Calculated properties

NbP [P-6m2] by DFT (LDA) → DOS within ~0.2 eV of EF 0.268 states/eV per atom, mean Fermi velocity ⟨vF⟩ 3.170 10⁵ m/s
BaCaVO4 [I4mm] by revTPSS → DOS within ~0.2 eV of EF 0.357 states/eV per atom, spin polarisation near the Fermi level 85.57 %, largest local magnetic moment (spin contribution) 0.784 μ_B
tetragonal AgAl4 [I4/mmm, No. 139], constrained to the CuAl4 lattice by MS2 → DOS within ~0.2 eV of EF 0.300 states/eV per atom
rhombohedral CoFe [R-3m, No. 166] by DFT (PBEsol) (remark: doubtful) → DOS within ~0.2 eV of EF 1.320 states/eV per atom, spin polarisation near the Fermi level -27.79 %
CoRhNiAl3 [P4mm] by BLYP → DOS within ~0.2 eV of EF 0.453 states/eV per atom, spin polarisation near the Fermi level 11.07 %, largest local magnetic moment (spin contribution) 0.420 μ_B
face-centered cubic Ni by revPBE → DOS within ~0.2 eV of EF 1.715 states/eV per atom, mean Fermi velocity ⟨vF⟩ 2.750 10⁵ m/s, spin polarisation near the Fermi level -79.92 %, isotropic shear modulus μ (Hill approximation) 87.92 GPa, E_VRH 226.9 GPa, elastic constant C11 254.2 GPa; vs measured: shear modulus 78 GPa (fcc), Young's modulus 207 GPa, C11 261.2 GPa (0 K)
cubic PdCoNi2 [F-43m, No. 216] by LAK → DOS within ~0.2 eV of EF 0.809 states/eV per atom, mean Fermi velocity ⟨vF⟩ 3.692 10⁵ m/s, spin polarisation near the Fermi level -72.93 %, largest local magnetic moment (spin contribution) 2.197 μ_B
orthorhombic Cu5NiSn2 [Pmm2, No. 25], uniaxially strained by +2.4% along [001] by LAK → DOS within ~0.2 eV of EF 0.330 states/eV per atom
Nb2CAs MAX phase [P63/mmc, No. 194], (0001) biaxial strain, ε = -1.5% by DFT (LDA) → DOS within ~0.2 eV of EF 0.382 states/eV per atom
NiAs-type NiS, (0001) biaxial strain, ε = -1.2% by DFT (r2SCAN) → DOS within ~0.2 eV of EF 0.616 states/eV per atom, mean Fermi velocity ⟨vF⟩ 3.454 10⁵ m/s, total energy per atom referenced to zero strain 2.914 meV atom⁻¹, average of the two in-plane principal stresses (tension taken as positive) -2.868 GPa
tetragonal Ru3PtIrSi5 [P4mm, No. 99] by optB86b-vdW → DOS within ~0.2 eV of EF 0.380 states/eV per atom
trigonal VReS3Te [P3m1, No. 156], constrained to the WReS3Te lattice by PBE+D3(BJ) → DOS within ~0.2 eV of EF 0.704 states/eV per atom, spin polarisation near the Fermi level -27.60 %, largest local magnetic moment (spin contribution) 0.607 μ_B
hexagonal MnB2 [P6/mmm, No. 191] by WC (remark: not the ground state) → DOS within ~0.2 eV of EF 0.308 states/eV per atom, mean Fermi velocity ⟨vF⟩ 5.046 10⁵ m/s, spin polarisation near the Fermi level -1.30 %, largest local magnetic moment (spin contribution) 1.728 μ_B; vs measured: ordered moment 2.6 μB (for Mn, 77 K)
tetragonal TiWRu2 [P4/mmm, No. 123], (001) biaxial strain, ε = -1.5% by DFT (PBEsol) → DOS within ~0.2 eV of EF 0.716 states/eV per atom, mean Fermi velocity ⟨vF⟩ 4.701 10⁵ m/s
trigonal SnPtTe4 [P3m1, No. 156] by r2SCAN+D3(BJ) → DOS within ~0.2 eV of EF 0.323 states/eV per atom
orthorhombic AgAl [Cmmm, No. 65], under 10 GPa pressure by DFT (PBEsol) → DOS within ~0.2 eV of EF 0.252 states/eV per atom, mean Fermi velocity ⟨vF⟩ 10.15 10⁵ m/s